{"compound": "ordered Mg0.375Cd0.5Hg0.125Se", "space_group": "Pm, No. 6", "method": "revPBE+D3", "atomic volume [Å^3/atom]": 27.3}
{"compound": "HfNbTi2O8", "space_group": "Pmmm, No. 47", "system": "-1.2% biaxial strain parallel to (001)", "method": "DFT (PBEsol)", "atomic volume [Å^3/atom]": 11.0}
{"compound": "Sr4MgTi3O10", "space_group": "I-4m2, No. 119", "method": "MACE-MPA-0 (machine-learned potential)", "atomic volume [Å^3/atom]": 13.7}
{"compound": "ordered Ba0.5Sr0.5TiO3", "space_group": "Amm2, No. 38", "system": "+4.5% biaxial strain parallel to (001)", "method": "rigid-ion Morse (force field)", "remark": "doubtful", "atomic volume [Å^3/atom]": 13.3}
{"compound": "Pb2HfSnO6", "space_group": "Pmm2, No. 25", "system": "-1% biaxial strain parallel to (010)", "method": "r2SCAN meta-GGA", "atomic volume [Å^3/atom]": 13.8}
{"compound": "CuGaO2 (copper gallium oxide)", "space_group": "R3m, No. 160", "system": "-1.2% biaxial strain parallel to (10-10)", "method": "SevenNet-l3i5 (machine-learned potential)", "atomic volume [Å^3/atom]": 12.3, "experiment": "unstrained CuGaO2 (R-3m): volume 11.32 Å³/atom (diffraction)"}
{"compound": "PtAl", "space_group": "R-3m, No. 166", "method": "TPSS", "atomic volume [Å^3/atom]": 14.9}
{"compound": "CeOSe", "space_group": "F-43m", "method": "DFT-LDA", "atomic volume [Å^3/atom]": 19.7}
{"compound": "Ge2Si", "space_group": "I-4m2, No. 119", "system": "+2% biaxial strain parallel to (001)", "method": "DFT-LDA", "atomic volume [Å^3/atom]": 22.1}
{"compound": "NiAsS (nickel arsenic sulfide)", "space_group": "Immm, No. 71", "method": "vdW-DF-C09", "atomic volume [Å^3/atom]": 16.2, "experiment": "NiAsS (P213): volume 15.28 Å³/atom (diffraction)"}
{"compound": "Te (tellurium)", "space_group": "C2/m, No. 12", "method": "DFT (PBE)", "remark": "doubtful: it relaxed to a cell whose proportions differ from the given one's by over 8%", "atomic volume [Å^3/atom]": 32.9, "experiment": "Te (P3121): volume 34.00 Å³/atom (diffraction)"}
{"compound": "Ru2CoIrSi8", "space_group": "R3m", "system": "at 3 GPa", "method": "DFT (PBEsol)", "atomic volume [Å^3/atom]": 14.1}
{"compound": "Au2Se3 (gold(III) selenide)", "space_group": "Fdd2, No. 43", "method": "DFT (PBEsol)", "atomic volume [Å^3/atom]": 22.7}
{"compound": "ordered FeGe0.25Si0.75", "space_group": "R3, No. 146", "method": "DFT (PBE)", "atomic volume [Å^3/atom]": 11.5}
{"compound": "Ga3AlN2As2", "space_group": "P3m1", "system": "at 5 GPa", "method": "PET-MAD-S 1.6 (machine-learned potential)", "atomic volume [Å^3/atom]": 15.8}
{"compound": "LiMgAuSn", "space_group": "F-43m, No. 216", "method": "revPBE", "atomic volume [Å^3/atom]": 19.2, "experiment": "volume 16.89 Å³/atom (diffraction)"}
{"compound": "ordered Si0.5Ge0.5", "space_group": "P3m1, No. 156", "method": "DFT (PBE)", "atomic volume [Å^3/atom]": 22.1}
{"compound": "SrHg", "space_group": "Pm-3m, No. 221", "method": "DFT (PBE)", "atomic volume [Å^3/atom]": 32.5, "experiment": "volume 30.93 Å³/atom (diffraction)"}
{"compound": "Ti4CN3", "space_group": "R-3m, No. 166", "system": "+0.75% biaxial strain parallel to (0001)", "method": "GFN1-xTB (tight binding)", "atomic volume [Å^3/atom]": 9.4}
{"compound": "NiCu2Ru", "space_group": "P4/mmm, No. 123", "method": "WC", "atomic volume [Å^3/atom]": 11.8}
{"compound": "LuSc5Ta2O14", "space_group": "C2, No. 5", "system": "+1.2% biaxial strain parallel to (001)", "method": "PET-MAD-S 1.6+D3(BJ) (machine-learned potential)", "atomic volume [Å^3/atom]": 11.7}
{"compound": "ordered TaW0.5Mo0.5S4", "space_group": "Cm, No. 8", "system": "+2.4% biaxial strain parallel to (001)", "method": "PBE+D3(BJ)", "atomic volume [Å^3/atom]": 18.7}
{"compound": "Ga4As3Bi", "space_group": "Pmm2", "method": "GFN1-xTB (tight binding)", "atomic volume [Å^3/atom]": 27.2}
{"compound": "IrRhCo8", "space_group": "P3m1, No. 156", "system": "-1.5% biaxial strain parallel to (0001)", "method": "DFT (PBE)", "atomic volume [Å^3/atom]": 11.6}
{"compound": "NaAgSe", "space_group": "P4/nmm, No. 129", "method": "PBE+D3(BJ)", "atomic volume [Å^3/atom]": 20.9}
{"compound": "TiMg", "space_group": "R-3m, No. 166", "method": "DFT (PBEsol)", "atomic volume [Å^3/atom]": 18.6}
{"compound": "Al4NPSb2", "space_group": "R3m, No. 160", "method": "PET-OMat-S (machine-learned potential)", "atomic volume [Å^3/atom]": 22.3}
{"compound": "Zn2HfSnN4", "space_group": "Pc", "system": "at 16 GPa", "method": "PET-OMat-S (machine-learned potential)", "atomic volume [Å^3/atom]": 12.6}
{"compound": "Hf3TaNb2C6", "space_group": "P-3m1, No. 164", "system": "-2.4% biaxial strain parallel to (11-20)", "method": "DFT (PBE)", "atomic volume [Å^3/atom]": 11.4}
{"compound": "BaPbFeBiO6", "space_group": "F-43m, No. 216", "system": "ferromagnetic", "method": "DFT (PBEsol)", "atomic volume [Å^3/atom]": 13.8}
{"compound": "B11 TiAg", "space_group": "P4/nmm, No. 129", "system": "-0.75% biaxial strain parallel to (001)", "method": "DFT (PBE)", "atomic volume [Å^3/atom]": 17.3, "experiment": "unstrained TiAg (P4/mmm): volume 17.17 Å³/atom (diffraction)"}
{"compound": "MgAl", "space_group": "R-3m", "method": "MS2", "atomic volume [Å^3/atom]": 19.2}